{"compound": "Ba2IrO4", "space_group": "I4/mmm", "system": "Fe replacing Ir, substituted fraction x = 1/5", "method": "DFT-HSE06", "electronic DOS in a window of about ±0.4 eV centered on the Fermi energy [states/eV per atom]": 0.118, "spin polarization ratio near the Fermi energy [%]": -98.48, "max. atomic spin moment ms [μB]": 4.114}
{"compound": "Ba6RuPtPd8Au8", "space_group": "P2", "method": "HISS+SOC", "electronic DOS in a window of about ±0.4 eV centered on the Fermi energy [states/eV per atom]": 0.261}
{"compound": "Co5Pt3Ni6", "space_group": "P3m1", "method": "DFT (LDA)", "electronic DOS in a window of about ±0.4 eV centered on the Fermi energy [states/eV per atom]": 1.309, "spin polarization ratio near the Fermi energy [%]": -58.55, "max. atomic spin moment ms [μB]": 1.774}
{"compound": "MgPt6Bi", "space_group": "P4/mmm", "system": "Ag replacing Pt (next to 4 Mg and 8 Pt), substituted fraction x = 1/24", "method": "MS-PBEl", "electronic DOS in a window of about ±0.4 eV centered on the Fermi energy [states/eV per atom]": 0.475}
{"compound": "Mg6Y6PdPtAg2Al2", "space_group": "P-6", "method": "LAK", "electronic DOS in a window of about ±0.4 eV centered on the Fermi energy [states/eV per atom]": 0.647}
{"compound": "Sr2Pt4PdGa3", "space_group": "P-4m2", "method": "AM05", "electronic DOS in a window of about ±0.4 eV centered on the Fermi energy [states/eV per atom]": 0.445}
{"compound": "Mg4PbP2As2", "space_group": "P4/mmm", "method": "DFT (LDA)", "electronic DOS in a window of about ±0.4 eV centered on the Fermi energy [states/eV per atom]": 0.493}
{"compound": "MgHfFe4", "space_group": "F-43m", "system": "Os substituting for Fe, 1 in 16", "method": "TM", "electronic DOS in a window of about ±0.4 eV centered on the Fermi energy [states/eV per atom]": 0.765, "spin polarization ratio near the Fermi energy [%]": -3.36, "net spin magnetic moment per cell [μB]": 23.28, "max. atomic spin moment ms [μB]": 1.816}
{"compound": "Ag3Zn2Al6", "space_group": "R-3m", "method": "DFT-r2SCAN", "electronic DOS in a window of about ±0.4 eV centered on the Fermi energy [states/eV per atom]": 0.312}
{"compound": "PtPdAuGa", "space_group": "P4mm", "method": "DFT-r2SCAN", "electronic DOS in a window of about ±0.4 eV centered on the Fermi energy [states/eV per atom]": 0.259}
{"compound": "cubic Laves phase NbCo2", "system": "Hf replacing Nb, substituted fraction x = 1/8", "method": "optB86b-vdW", "electronic DOS in a window of about ±0.4 eV centered on the Fermi energy [states/eV per atom]": 1.592, "spin polarization ratio near the Fermi energy [%]": -7.72, "net spin magnetic moment per cell [μB]": 4.848, "max. atomic spin moment ms [μB]": 0.346}
{"compound": "Sr3ZrFe2O9", "space_group": "P-3m1", "system": "Rh replacing Fe, substituted fraction x = 1/6", "method": "r²SCAN-L", "electronic DOS in a window of about ±0.4 eV centered on the Fermi energy [states/eV per atom]": 0.188, "spin polarization ratio near the Fermi energy [%]": -25.97, "net spin magnetic moment per cell [μB]": 18.96, "max. atomic spin moment ms [μB]": 3.520}
{"compound": "Ba3TaSn2O9", "space_group": "P2/m", "system": "neutral O vacancy (site 4 of 4), 30-atom cell", "method": "DFT-r2SCAN", "electronic DOS in a window of about ±0.4 eV centered on the Fermi energy [states/eV per atom]": 0.003}
{"compound": "SrScAs", "space_group": "I4/mmm", "method": "DFT-r2SCAN", "electronic DOS in a window of about ±0.4 eV centered on the Fermi energy [states/eV per atom]": 0.975}
{"compound": "AlB2-type TiB2", "system": "Al replacing Ti, substituted fraction x = 1/8", "method": "HSEsol", "electronic DOS in a window of about ±0.4 eV centered on the Fermi energy [states/eV per atom]": 0.099}
{"compound": "La8GeTe4S3", "space_group": "R-3m", "system": "neutral missing La atom (next to 3 S and 3 Te), 32-atom host supercell", "method": "rev-vdW-DF2", "electronic DOS in a window of about ±0.4 eV centered on the Fermi energy [states/eV per atom]": 0.401}
{"compound": "PdNi2Si3", "space_group": "P4mm", "system": "Al replacing Si (site 1 of 6), substituted fraction x = 1/24", "method": "r²SCAN+SOC", "electronic DOS in a window of about ±0.4 eV centered on the Fermi energy [states/eV per atom]": 0.256}
{"compound": "SrMg4Zn", "space_group": "Pmma", "method": "OFR2", "electronic DOS in a window of about ±0.4 eV centered on the Fermi energy [states/eV per atom]": 0.493}
{"compound": "Pd5Te", "space_group": "C2/m", "method": "DFT-PBEsol", "electronic DOS in a window of about ±0.4 eV centered on the Fermi energy [states/eV per atom]": 0.632, "Hill shear modulus [GPa]": 41.04, "Young's modulus (Voigt–Reuss–Hill average) [GPa]": 113.7, "Poisson's ratio (Voigt–Reuss–Hill average)": 0.386, "longitudinal wave velocity of the polycrystalline aggregate [km/s]": 4.359, "transverse acoustic velocity vT in polycrystalline form [km/s]": 1.881}
{"compound": "CaMg8Rh4", "space_group": "C2/m", "system": "neutral Rh self-interstitial, 26-atom host supercell", "method": "DFT-PBEsol", "electronic DOS in a window of about ±0.4 eV centered on the Fermi energy [states/eV per atom]": 0.538}
{"compound": "HfZr4CN4", "space_group": "I4mm", "system": "Pb substituting for Zr (site 3 of 4), 1 in 20", "method": "DFT-HSE06", "electronic DOS in a window of about ±0.4 eV centered on the Fermi energy [states/eV per atom]": 0.227}
{"compound": "CuInTe2", "space_group": "R3m", "method": "MS-PBEl", "electronic DOS in a window of about ±0.4 eV centered on the Fermi energy [states/eV per atom]": 0.146}
{"compound": "Mn2Ga5", "space_group": "P4/mbm", "expt.": "ordered moment = 1.777 μB (for Mn, neutron diffraction)", "method": "DFT-r2SCAN", "electronic DOS in a window of about ±0.4 eV centered on the Fermi energy [states/eV per atom]": 0.368, "spin polarization ratio near the Fermi energy [%]": 9.79, "max. atomic spin moment ms [μB]": 2.943}
{"compound": "BaRhF6", "space_group": "R-3m", "system": "O substituting for F, 1 in 18", "method": "DFT-HSE06", "electronic DOS in a window of about ±0.4 eV centered on the Fermi energy [states/eV per atom]": 0.000, "net spin magnetic moment per cell [μB]": 4, "max. atomic spin moment ms [μB]": 0.875}
{"compound": "Hf3NiSi3", "space_group": "C2/m", "method": "DFT-PBEsol", "electronic DOS in a window of about ±0.4 eV centered on the Fermi energy [states/eV per atom]": 0.439}
{"compound": "Sn3Ge8C3", "space_group": "Cm", "system": "neutral Ge interstitial, 42-atom cell", "method": "DFT-PBEsol", "electronic DOS in a window of about ±0.4 eV centered on the Fermi energy [states/eV per atom]": 0.196}
{"compound": "Mg2Rh5ZnB2", "space_group": "P4/mbm", "system": "Cd substituting for Mg, 1 in 8", "method": "AM05", "electronic DOS in a window of about ±0.4 eV centered on the Fermi energy [states/eV per atom]": 0.356}
{"compound": "Ta2CuAl5", "space_group": "P4/mmm", "system": "Mn replacing Cu, substituted fraction x = 1/4", "method": "r²SCAN+rVV10", "electronic DOS in a window of about ±0.4 eV centered on the Fermi energy [states/eV per atom]": 0.467, "spin polarization ratio near the Fermi energy [%]": 16.42, "net spin magnetic moment per cell [μB]": 2.538, "max. atomic spin moment ms [μB]": 3.276}
{"compound": "Fe6PtPdNi4", "space_group": "P4mm", "method": "DFT-HSE06", "electronic DOS in a window of about ±0.4 eV centered on the Fermi energy [states/eV per atom]": 0.391, "spin polarization ratio near the Fermi energy [%]": -44.33, "max. atomic spin moment ms [μB]": 3.432}
{"compound": "Ni8PdAuSn2", "space_group": "P-1", "method": "DFT-PBEsol", "electronic DOS in a window of about ±0.4 eV centered on the Fermi energy [states/eV per atom]": 1.312, "Ni4AuSn–Ni4PdSn mixing energy (C2/m endmembers as reference) [meV/atom]": 1.454}
{"compound": "Zr3TiTe12", "space_group": "Cm", "method": "DFT (LDA)", "electronic DOS in a window of about ±0.4 eV centered on the Fermi energy [states/eV per atom]": 0.345}
{"compound": "Ba2Pt8As", "space_group": "Cm", "system": "La replacing Ba, substituted fraction x = 1/6", "method": "HSEsol", "electronic DOS in a window of about ±0.4 eV centered on the Fermi energy [states/eV per atom]": 0.368}